DFT results

With r²SCAN+rVV10, we obtain for monoclinic B4N2PSb in Cm, #8 (biaxial ε∥ = -2%, (100) plane) a density of states within about 0.2 eV of the Fermi energy of 0.101 states/eV per atom and an average in-plane stress (tensile positive) of -8.116 GPa.
Calculations on orthorhombic Ti2Ru7 in Fmmm, #69 with r²SCAN+SOC yield a density of states within about 0.2 eV of the Fermi energy of 1.204 states/eV per atom.
Calculations on monoclinic Ta3Zr2Fe2 in C2/m, #12 (biaxial ε∥ = +1.2%, (001) plane) with SCAN+rVV10 yield a density of states within about 0.2 eV of the Fermi energy of 0.902 states/eV per atom.
With GGA-PBEsol, we obtain for tetragonal Hf5Ru in P4/mmm, #123 a density of states within about 0.2 eV of the Fermi energy of 0.995 states/eV per atom.
With optPBE-vdW, we obtain for A15 Cr3Pt a density of states within about 0.2 eV of the Fermi energy of 1.491 states/eV per atom.
With GGA-PBEsol, we obtain for orthorhombic Y2TaCo2 in Immm, #71 a density of states within about 0.2 eV of the Fermi energy of 0.924 states/eV per atom.
Calculations on tetragonal HfWO4 in I-4m2, #119 with DFT-LDA yield a density of states within about 0.2 eV of the Fermi energy of 0.477 states/eV per atom.
Calculations on CoGeO3 in Cmcm with GGA-PBEsol (remark: not the ground state) yield a density of states within about 0.2 eV of the Fermi energy of 0.324 states/eV per atom, a degree of spin polarisation around EF of -99.99 % and a highest spin moment of any atom of 2.543 μ_B. In the lab, CoGeO3 (C2/c) shows an ordered moment of 4.39 μB (single crystal, for Co, 3 K, single-crystal neutron diffraction).
Calculations on Ru2RhNiAl4 in P4mm with GGA-PBEsol yield a density of states within about 0.2 eV of the Fermi energy of 0.483 states/eV per atom, an arithmetic mean of the Voigt and Reuss shear moduli of 110.7 GPa, a Young's modulus E in the Hill approximation of 281.0 GPa, an elastic stiffness coefficient c11 of 318.8 GPa, an elastic stiffness coefficient c12 of 149.5 GPa and an elastic stiffness coefficient c13 of 136.4 GPa.
With r²SCAN, we obtain for cubic PdNi4Ag in F-43m, #216 (keeping the PdCu4Ag lattice) (remark: doubtful) a density of states within about 0.2 eV of the Fermi energy of 1.041 states/eV per atom, a degree of spin polarisation around EF of -68.66 % and a highest spin moment of any atom of 0.660 μ_B.
With GGA-PBEsol, we obtain for tetragonal InCuFe2S4 in I-42m, #121 (keeping the InCuFe2Se4 lattice) a density of states within about 0.2 eV of the Fermi energy of 1.016 states/eV per atom and a highest spin moment of any atom of 3.027 μ_B.
With vdW-DF3-opt1, we obtain for orthorhombic Al2B2NAs3 in Amm2, #38 a density of states within about 0.2 eV of the Fermi energy of 0.140 states/eV per atom.